Ag1 Al1 Ni1 Ti1 (F-43m, No. 216)
functional: PBEsol
volume: 14 Å³ per atom

La1 O1 Sc1 Se2 (P4/nmm, No. 129)
functional: r²SCAN
volume: 22 Å³ per atom

Pb4 S5 Sn1 (R-3m, No. 166)
functional: PET-MAD-S 1.6 (machine-learned potential)
volume: 26 Å³ per atom

Co1 Ni4 Pt3 (Imm2, No. 44), -1% biaxial strain in the (100) plane
functional: PET-OMat-S (machine-learned potential)
volume: 13 Å³ per atom

Al3 Cu4 (I4/mmm, No. 139), +0.5% uniaxial strain along [001]
functional: r²SCAN
volume: 13 Å³ per atom

Ge4 S1 Se1 Sn4 Te6 (Pm, No. 6), +1% biaxial strain in the (001) plane
functional: r²SCAN
volume: 29 Å³ per atom

Cu1 Mg1 S1 Te1 (P4/mmm, No. 123)
functional: PBEsol
volume: 19 Å³ per atom

Cu1 In3 La3 Pt2 (P-62m, No. 189)
functional: PBEsol
volume: 23 Å³ per atom

C₆H₄F₈N₂O₆ (P-1, No. 2), -0.5% uniaxial strain along [100]
functional: r²SCAN+rVV10
volume: 10 Å³ per atom
lab value: unstrained C6H4F8N2O6 (P-1): volume 11.69 Å³/atom (293 K, diffraction)

Cu1 Pt1 Rh1 Ti1 (Pmmm, No. 47), at 4.5 GPa
functional: SG4
volume: 13 Å³ per atom

Fe4 Mn1 V5 (P4/mmm, No. 123)
functional: rVV10
volume: 12 Å³ per atom

Fe1 Mn2 Pb3 (Cmmm, No. 65)
functional: LDA
volume: 18 Å³ per atom